When MgIn2GeN4 (Pm) is calculated with HSE06, the calculated minimum direct band gap is 1.413 eV. When Cd2OS (Cm) is calculated with GW (G0W0 from r2SCAN), the calculated minimum direct band gap is 1.109 eV. When La₄Se₃SCl₄ (Pm) (-1.2% (001) biaxial strain) is calculated with M08-HX, the calculated minimum direct band gap is 4.403 eV. When Ge2As2O (Cmc21) is calculated with HSE06, the calculated minimum direct band gap is 1.719 eV. We ran MGGAC on HfSr₂S₄ (Pbam) (+1% strain along the [010] axis, no transverse cell relaxation) and found that its calculated minimum direct band gap is 2.214 eV. When ordered In₀.₇₅Al₀.₂₅P (P3m1) is calculated with HSE06, the calculated minimum direct band gap is 1.881 eV. Measurements on In0.75Al0.25P (alloy, P63mc) find a band gap of 2.05 eV (nanostructure, 300 K, cathodoluminescence). We ran r2SCAN on K2BaTa2O7 (I4/mmm) (at 16 GPa) and found that its calculated minimum direct band gap is 2.947 eV. When HgPbS2 (P-4m2) (at 1.5 GPa) is calculated with PBEsol, the calculated minimum direct band gap is 0.925 eV.